Simulation summary

- Zr2Fe3Ga [P63/mmc], +2.4% biaxial strain parallel to (10-10): PBEsol net magnetic moment μ 0.61 μB per atom
- FePtNi2 [Fm-3m]: PBE (remark: doubtful: a missing or small moment may come from starting with too little spin, or none) heat of formation 0.23 eV/atom
- ordered Si0.5Ge0.5 [P3m1], under uniaxial strain of +1% in the [0001] direction: HSE06 theoretical band gap Eg 1.03 eV [experiment: Si0.5Ge0.5 (alloy, amorphous): optical gap = 1.45 eV (film, hydrogenated a-Si,Ge:H, about 50 at.% Ge, glow discharge, Tauc plot)]
- Sn2SeTe [R-3m], at 6 GPa: PBEsol V/N 26.0 Å³ per atom
- ordered Si1.5Ge0.5C [Imm2], under uniaxial strain of +1.6% in the [100] direction: PBEsol V/N 13.2 Å³ per atom
- MgSiN2 (magnesium silicon nitride) [P3m1]: vdW-DF-C09 theoretical direct band gap 1.397 eV [experiment: MgSiN2 (Pna21): smallest direct gap = 6.35 eV (film, optical transmittance)]
- ordered AlTe0.25Se0.25S0.5 [P3m1]: PBE+D3(BJ) V/N 24.3 Å³ per atom
- Li2ScTa [Pmm2]: PBEsol V/N 18.6 Å³ per atom
- CaIn2Si2 [P4mm]: PBEsol a 4.349 Å, cell parameter along the c axis 7.154 Å, crystal density 3.999 g/cm^3, mean nearest-neighbour distance 2.775 Å, minimum first-shell distance around Si 2.686 Å, largest Si–ligand distance in the first coordination shell 3.168 Å
- ordered Cs0.5K0.5PbCl3 [P4/mmm]: PET-OMat-S+D3(BJ) (machine-learned potential) V/N 35.9 Å³ per atom
- ordered Hf0.25Zr0.25Ti0.5O2 [P2], under uniaxial strain of +1.5% in the [010] direction: r2SCAN largest Zr–ligand distance in the first coordination shell 2.168 Å
- MgZnO2 [R-3m]: PBE frequency of the lowest Γ-point optical mode (negative values denote imaginary frequencies) 183.4 cm-1